[DFT (PBE)] Sr₂GdInS₄ (space group No. 139): mean atomic volume = 27 Å3/atom
[DFT (r2SCAN)] LiCo₅ (space group No. 65): mean atomic volume = 11 Å3/atom
[hybrid DFT (HSE06)] MgBe₂H₆ (space group No. 5): mean atomic volume = 12 Å3/atom
[DFT (r2SCAN)] full-Heusler YPd₂Sb: mean atomic volume = 19 Å3/atom
[r2SCAN+U] LiMnOF (space group No. 156): mean atomic volume = 12 Å3/atom
[r2SCAN+rVV10] Cs₂SnAs₂ (space group No. 72): mean atomic volume = 39 Å3/atom [measured: volume = 39.40 Å³/atom (diffraction)]
[DFT (r2SCAN)] BaHCl (space group No. 129): mean atomic volume = 23 Å3/atom [measured: volume = 23.32 Å³/atom (diffraction)]
[DFT (r2SCAN)] Li2Ti3O6 (space group C2/m): mean atomic volume = 10 Å3/atom
[r2SCAN+rVV10] BaSb (space group No. 187): mean atomic volume = 43 Å3/atom
[r2SCAN+U] NiFeOF3 (space group P-421m): mean atomic volume = 11 Å3/atom
[DFT (r2SCAN)] Li₂YBiI₆ (space group No. 11): mean atomic volume = 37 Å3/atom
[DFT (r2SCAN)] LiNdTiO4 (space group P4/nmm): mean atomic volume = 12 Å3/atom
[r2SCAN+D4] rhombohedral AgBiSe2 (space group R-3m): mean atomic volume = 24 Å3/atom [measured: volume = 24.77 Å³/atom (diffraction)]
[DFT (r2SCAN)] Cs₂NiAs₂ (space group No. 63): mean atomic volume = 32 Å3/atom
[r2SCAN+rVV10] GaCrO3 (space group R3c): mean atomic volume = 10 Å3/atom
[DFT (r2SCAN)] Co₂SiP (space group No. 14): mean atomic volume = 11 Å3/atom